CsRbKAt3 (space group C2/m); PBEsol; formation enthalpy: -1.46 eV per atom
MnRhBi (space group F-43m); r²SCAN; net magnetization: 1.27 μ_B/atom
NaBHfO4 (space group I-4); r²SCAN; cell volume per atom: 13.6 Å³ per atom
γ-Ni2SiO4, ε_biax = +3% in the (111) plane; PBEsol; lowest q = 0 optical phonon frequency ν_opt (minus sign if imaginary): 149.1 cm-1
RhCu2Al3 (space group P-3m1); PBEsol (remark: without LO-TO splitting); highest-frequency Γ mode without LO–TO splitting: 320 cm-1
Ti3NbB4 (space group Cm); PBEsol; B0: 233 GPa
SnO2 (space group Ibam); PBEsol; mean high-frequency relative permittivity: 3.877; directionally averaged long-wavelength refractive index: 1.969; vs measured: SnO2 (P42/mnm): electronic permittivity 4.05 (average over crystal directions); SnO2 (tetragonal, P42/mnm): refractive index 1.996 (at 589 nm)
Au3PtGa4 (space group P4/mmm); HSE06; formation enthalpy: -0.19 eV per atom
Rh3CuGa2 (space group P-3m1); PET-OMat-S (machine-learned potential); cell volume per atom: 13.6 Å³ per atom
TaMoAu2 (space group Cmmm); r²SCAN; electronic density of states near the Fermi level (within about 0.2 eV): 0.846 states/eV per atom; average electron speed at the Fermi level: 4.302 10⁵ m/s; direction-averaged Drude plasma frequency: 5.849 eV; directionally averaged resistivity–mean free path product: 7.991 10⁻¹⁶ Ω m²
V2Os (space group P-3m1); SevenNet-l3i5 (machine-learned potential); elastic stiffness constant C44: 62.90 GPa; Voigt-Reuss-Hill Poisson ratio ν_VRH: 0.381; speed of sound (longitudinal, polycrystalline): 5.552 km s⁻¹; polycrystalline shear wave velocity: 2.438 km s⁻¹; elastic-constant Debye temperature TD: 341.8 K
Li2AgAuZrS4 (space group I222); r²SCAN; me*: 0.40 m_e
HfV2C2 (space group R-3m); PET-MAD-S 1.6 (machine-learned potential); formation enthalpy: -0.70 eV per atom
Hf2GaN (space group R-3m); PET-OMat-S (machine-learned potential); lowest q = 0 optical phonon frequency ν_opt (minus sign if imaginary): 99.63 cm-1
K2NaVO8 (space group I-42m); AM05; theoretical band gap: 0.97 eV
NbIrSn (space group F-43m); N12-SX; theoretical band gap: 1.37 eV